DFT results

Formula  Symmetry  Case  Method  Remark  Result  experiment
U2Zr  P6/mmm  -  r²SCAN  -  formation enthalpy 0.12 eV/atom  -
Al2BaF10Sr  C2  -  HSE  -  computed minimum direct band gap 9.112 eV  -
AlAsGa4Sb4  Imm2  -  HLE16  doubtful: the gap is so narrow that the bands may be inverted  electron band mass 0.02 m_0  -
Fe2WCSn  P4/mmm  -  optB86b-vdW+SOC  -  mean density of states in a window of roughly ±0.2 eV centred on E_F 0.663 states/eV per atom; max. atomic spin moment m_s 1.743 Bohr magnetons; largest single-atom μ_orb (magnitude) 0.071 Bohr magnetons  -
AlMg2Pd  P4/mmm  -  GGA-PBEsol  -  frequency of the lowest Γ-point optical mode (negative values denote imaginary frequencies) 106.5 cm⁻¹  -
MnAu3In  P21/m  -  HSE  -  volume per atom 18.1 Å³ per atom  -
Nb5Te4  I4/m  -1% isotropic strain within the (001) plane  PET-OMAD-S (machine-learned potential)  -  volume per atom 21.1 Å³ per atom  unstrained Nb5Te4 (I4/m): volume 21.63 Å³/atom (diffraction)
GeRuTa  P-6m2  -  WC  -  incompressibility 236 GPa  -